DFT results

crystal, symmetry, system, method, remark, result, measured
La4Ni6Pt2SiGe7, #121, -, r²SCAN+rVV10, -, E_f -0.81 eV atom⁻¹, -
Nb6MnMg, #200, -, HSE06, -, E_f 0.38 eV atom⁻¹, -
orthorhombic SiS2, Ibam, -4.5% biaxial strain in the (010) plane, r²SCAN+D4, -, strong optical absorption onset E_onset at 10 μm⁻¹ 4.497 eV; R(589 nm) 13.65 %; refractive index at a wavelength of 589 nm 2.172; 589 nm extinction coefficient 0.000; refractive index at a wavelength of 193 nm 3.133; 193 nm extinction coefficient 1.161, -
TiRuSi, #62, -3% biaxial strain in the (001) plane, mBEEF, -, N(E) within ~0.4 eV of EF 0.440 states/eV per atom, -
YGeTaO6, #149, -2% biaxial strain in the (0001) plane, HSE06+BSE, -, binding energy of the lowest zero-momentum exciton 0.687 eV; optical gap (lowest bright exciton) 4.853 eV; strong optical absorption onset E_onset at 10 μm⁻¹ 4.758 eV; R(589 nm) 13.18 %; refractive index at a wavelength of 589 nm 2.140, -
Sn3Ge5, R3m, -, WC, -, N(E) within ~0.2 eV of EF 0.108 states/eV per atom, -
Ca2BiTaO6, #12, -, PBEsol, -, compression modulus 142 GPa, -
Y2AuCd, Fm-3m, -, r²SCAN, -, E_f -0.65 eV atom⁻¹, -
WSnS2Se2, R3m, -, r²SCAN+D3(BJ), -, E_f -0.37 eV atom⁻¹, -
C13H12N2O2, #2, +1.6% biaxial strain in the (001) plane, rVV10, -, calculated E_gap 2.15 eV, -
Ca2AlGaN2, #119, -, r²SCAN, doubtful, N(E) within ~0.4 eV of EF 0.160 states/eV per atom, -
CuNb, #221, -, PBEsol, -, volume per atom 14.7 A^3/atom, -
PbCdSn2Te4, #74, -, PBEsol, -, E_f -0.28 eV atom⁻¹, -
Ni5Sn, #65, -, OFR2, doubtful: it includes the strain energy of another functional's geometry, E_f -0.07 eV atom⁻¹, -
PbZn2O3, #71, at 5 GPa, r²SCAN+D3(BJ), -, electron effective mass m* 0.91 m0, -
CsSrH3, #221, -, r²SCAN, -, softest optical mode frequency at q = 0 (negative if unstable) 68.82 1/cm, -
Rb2K2ZnBi2, #166, -, PET-OMat-S (machine-learned potential), -, compression modulus 10 GPa, -
TaRu4NiAl2, #166, -, r²SCAN+rVV10, -, E_f -0.52 eV atom⁻¹, -
KRbCd2Ir2Cl12, #5, "+2% uniaxial strain along [100], other dimensions held", r²SCANh, -, calculated E_gap 3.46 eV, -
PbSi7C3Ge5, R3m, at 8 GPa, r²SCAN+SOC, -, N(E) within ~0.4 eV of EF 0.099 states/eV per atom, -
silver phosphate, #215, -, PBEsol, -, volume per atom 14.0 A^3/atom, Ag3PO4 (P-43n): volume = 13.68 Å³/atom (diffraction)
BaPbMnZn2As2O2, #107, -, MS-PBEl, doubtful: it includes the strain energy of another functional's geometry, E_f -0.95 eV atom⁻¹, -
YRu3AlBi, #187, -, HSE06, doubtful, volume per atom 18.7 A^3/atom, -
cristobalite-type PNO, #24, -, SevenNet-l3i5 (machine-learned potential), -, compression modulus 48 GPa, "PNO (cristobalite-type, I-42d): bulk modulus = 83 GPa (298 K, nonhydrostatic compression, Birch-Murnaghan fit spanning a subtle transition at 12-20 GPa, synchrotron X-ray diffraction)"